Compound, Symmetry, System, Functional, Result, observed
cubic potassium hexachlorotellurate, -, fixed Rb2TeCl6 cell, PBEsol, lowest optical phonon at the zone centre (negative if imaginary) -43.66 cm⁻¹; mean electronic relative permittivity 3.340; long-wavelength refractive index (mean over directions) 1.827; birefringence (extraordinary less ordinary index) 0.000, -
monoclinic MoSe6TiZr, Cm, -, r2SCAN+rVV10, calculated band gap 0.0 eV, -
Lu3Ru2Al, P4/mmm, "-3.6% biaxial strain in the (001) plane, other dimensions held", mBEEF, density of states within about 0.2 eV of the Fermi level 0.495 states/eV per atom, -
monoclinic Be2CdS3, Cc, fixed MgBe2S3 cell, LC-ωPBE, calculated smallest direct gap 8.901 eV; median energy of the optical transitions 12.89 eV, -
triclinic C4H5N3O2, P1, uniaxial [100] strain of +3%, r2SCAN+rVV10, volume 9 Å³/atom, "unstrained C4H5N3O2 (P1): volume 9.69 Å³/atom (105 K, diffraction)"
cubic perovskite barium bismuthate, -, -, r2SCAN, reflectance at 589 nm 2.000 %; refractive index at 589 nm 1.312; extinction coefficient at 589 nm 0.099; refractive index at 193 nm 2.303; extinction coefficient at 193 nm 0.905, -
trigonal Ge2NiPdPt2, P3m1, -, HSE06, calculated band gap 0.0 eV, -
tetragonal NiTa3W2, P4/mmm, sheared by +6.75% between the [001] and [100] axes, PBEsol, density of states within about 0.2 eV of the Fermi level 0.933 states/eV per atom; energy relative to the unstrained cell 17.93 meV/atom; shear stress 5.426 GPa, -
LiH4PCO3, P21/c, "+2.4% uniaxial strain along [010], other dimensions held", r2SCAN+D3(BJ)-ATM, "hole mass (harmonic mean over directions) 4.032 m_e; energy relative to the unstrained cell 0.764 meV/atom; uniaxial stress, positive in tension 1.152 GPa", -
tetragonal Cu2In2NiRhZr2, P-4m2, -, r2SCAN+rVV10, calculated band gap 0.0 eV, -
LiVNO, Pmmn, -, PBEsol, lowest optical phonon at the zone centre (negative if imaginary) 201.2 cm⁻¹, -
monoclinic tungsten diarsenide (WAs2), C2/m, -, HISS, density of states within about 0.2 eV of the Fermi level 0.292 states/eV per atom, -
In5GaP4Sb2, Pmm2, -0.8% biaxial strain in the (010) plane, r2SCAN, longest distance from P to its first shell of neighbours 2.575 Å; strain normal to the (010) plane 0.550 %, -
Ti3VS6Se2, P3m1, on the lattice of W3VS6Se2, r2SCAN, density of states within about 0.4 eV of the Fermi level 0.335 states/eV per atom; spin polarisation near the Fermi level 3.27 %; largest spin moment on one atom 0.951 μB, -
GeSiC, I-4m2, -, PBEsol, formation energy 0.3 eV/atom, -
triclinic C12H36Cl12O6S6Tc3, P-1, under 3 GPa, r2SCAN+rVV10, lattice constant a 8.236 Å; lattice constant b 8.540 Å; lattice constant c 12.62 Å; density 2.337 g/cm³; mean distance to the nearest neighbour 1.403 Å; shortest distance from Cl to its first shell of neighbours 2.296 Å, "C12H36Cl12O6S6Tc3 (P-1): a = 8.703, b = 8.968, c = 13.901 Å (200 K, X-ray diffraction, on the paper's own axes)"